Computed values

| formula | symmetry | case | theory | remark | result | measured |
|---|---|---|---|---|---|---|
| platinum disulphide | P-3m1, trigonal | freestanding sheet, 1 layer thick | PBE | - | calculated band gap 1.81 eV | PtS2 (P-3m1): optical gap = 1.6 eV (nanostructure, 1 layer) |
| (10-10)-oriented lutetium(III) fluoride surface | P-3m1, trigonal | film thickness 6.7 Å | HSE06@PBE | - | electron affinity χ 1.74 eV | - |
| MgSrSe2 | P4/mmm, tetragonal | - | r²SCAN | - | harmonic average of the effective mass of holes over crystal directions 0.374 m0 | - |
| spinel CdIn2O4 | Fd-3m | - | PBE | - | unit-cell parameter a 9.304 Å | a = 9.115 Å (spinel) |
| Al2GaScO6 | Cm, monoclinic | neutral aluminum monovacancy (site 2 of 2), supercell of 30 atoms | revPBE | - | total spin moment m_s of the cell 3 Bohr magnetons; maximum site-projected spin moment 0.442 Bohr magnetons | - |
| Mg3CdSeTeS2 | Pmm2, orthorhombic | - | PBEsol | - | ε(0) 8.0 | - |
| IrAlNb6 | Pm-3, cubic | - | PET-OMat-S (machine-learned potential) | - | formation energy per atom -0.32 eV/atom | - |
| Al3Ga4As7 | Cm, monoclinic | neutral aluminum on the arsenic site (site 3 of 7), supercell of 42 atoms | HSE03 | doubtful | total spin moment m_s of the cell 2 Bohr magnetons | - |
| GaCaGeH | P3m1, trigonal | - | PBE | - | unit-cell parameter a 4.165 Å; unit cell dimension c 4.810 Å; crystallographic density D_x 4.217 g/cm³; avg. NN distance r_NN 2.125 Å; shortest interatomic distance d_min 1.791 Å | a = 4.151, c = 4.8 Å (diffraction) |
| MnFe | Pm-3m, cubic | substitutional nickel impurity at the manganese site, dopant: Ni, 6.25% | LDA | - | electronic DOS in a window of about ±0.4 eV centered on the Fermi energy 1.573 states/eV per atom; DOS spin polarization near E_F 39.67 %; total spin moment m_s of the cell 44.89 Bohr magnetons; maximum site-projected spin moment 1.618 Bohr magnetons | - |
| ordered GaTe0.5Se0.5 | R3m, rhombohedral | freestanding sheet, 1 layer thick | revPBE+D3(BJ) | doubtful | IP 4.97 eV | - |
| LiSbSn2O6 | R3, rhombohedral | neutral lithium on the tin site (site 1 of 2), supercell of 30 atoms | LDA | doubtful | total spin moment m_s of the cell 0.092 Bohr magnetons; maximum site-projected spin moment 0.024 Bohr magnetons | - |
| ordered Sb2S1.5Te1.5 | - | neutral antimony monovacancy (next to 1 S and 5 Te) in a sheet, 20-atom cell, chemical potentials of the pure elements | r²SCAN+SOC | doubtful: it includes the strain energy of another functional's geometry | defect formation enthalpy ΔH_f 0.78 eV | - |
| CdSrGeTe4 | - | slab model of the (100) surface, with a thickness of about 13 Å, orientation given in the ordered crystal's own axes | HSE06@PBE | - | electron affinity χ 4.66 eV | - |
| elemental silicon | - | - | r²SCAN | - | calculated widest band gap in the vicinity of the Fermi level 0.786 eV; calculated HOMO-LUMO energy gap ΔE_HL 0.786 eV | band gap = 1.17 eV (0 K) |
| B11 AgTi | P4/nmm, tetragonal | - | PBEsol | - | unit-cell parameter a 2.875 Å; unit cell dimension c 8.029 Å | a = 2.903 Å |
| molybdenum monophosphide | P3m1, trigonal | substitutional bismuth impurity at the phosphorus site, sublattice concentration 1/18 | LDA | doubtful: it includes the strain energy of another functional's geometry | substitution energy E_sub 4.70 eV | - |
| CdHg2S3 | P3m1 | - | PET-OMAD-S+D3(BJ) (machine-learned potential) | - | volume per atom 24.4 Å3/atom | - |
| PtAu | P4/mmm | - | r²SCAN | - | electronic DOS in a window of about ±0.4 eV centered on the Fermi energy 0.713 states/eV per atom | - |
| PtIr3 | Cmmm, orthorhombic | substitutional zinc impurity at the platinum site, sublattice concentration 1/8 | MACE-MPA-0 (machine-learned potential) | - | substitution energy E_sub -0.60 eV | - |
| RuAsP | Pmn2_1, orthorhombic | neutral arsenic on the ruthenium site, supercell of 24 atoms | PBEsol | - | mean radial shift ⟨Δr⟩ of the defect's first neighbours (negative if inward) 0.108 Å; max. displacement of host atoms 0.262 Å | - |
| (10-11)-oriented rhombohedral elemental bismuth surface | - | film thickness 11.3 Å | LDA | doubtful | electronic DOS in a window of about ±0.2 eV centered on the Fermi energy 0.190 states/eV per atom | - |
| (100)-oriented Ni2SrGe2 surface | I4/mmm, tetragonal | film thickness 8.4 Å | PBEsol | - | WF 3.97 eV | - |
| V2NbTa3N6 | P3, trigonal | - | revTPSS | - | electronic DOS in a window of about ±0.4 eV centered on the Fermi energy 0.196 states/eV per atom | - |
| (110)-oriented thortveitite-type cadmium pyrovanadate surface | - | film thickness 5.4 Å | PBEsol | - | avg. NN distance r_NN 1.796 Å; extent of the slab's atomic coordinates along the surface normal 4.358 Å; shortest interatomic distance d_min 1.697 Å | - |
| (010)-oriented ordered Sn0.5Ge0.5O2 surface | Cmmm, orthorhombic | film thickness 6.6 Å | HSE06@PBE | - | electron affinity χ 6.19 eV | - |
| AlGa3As4 | Pm-3m | Hg substituting for Al, 1 in 4 | PBEsol | - | electronic DOS in a window of about ±0.4 eV centered on the Fermi energy 0.501 states/eV per atom | - |
| (111)-oriented L12 FeNi3 surface | - | film thickness 6.1 Å | revPBE | - | magnetic moment 1.29 Bohr magnetons per atom | - |
| potassium acid fluoride | I4/mcm, tetragonal | - | GW (G0W0@PBEsol) | - | calculated band gap 11.64 eV | - |
| ScYB4 | Pmmm, orthorhombic | - | r²SCAN | - | electronic DOS in a window of about ±0.4 eV centered on the Fermi energy 0.288 states/eV per atom; energy relative to the composition-weighted average of ScB2 and YB2 in their P6/mmm forms 28.35 meV/atom | - |
| AuInCa4N2 | Amm2, orthorhombic | - | PET-OMAD-S (machine-learned potential) | - | v_t (polycrystal) 2.253 km s⁻¹; Debye temperature (elastic) 274.4 K | - |
| magnesium hafnate | R3c, rhombohedral | neutral hafnium monovacancy, supercell of 40 atoms | revTPSS | doubtful: the moment doesn't fit the electron count, so bands are partly filled on this k-mesh | total spin moment m_s of the cell 2.913 Bohr magnetons; maximum site-projected spin moment 0.582 Bohr magnetons | - |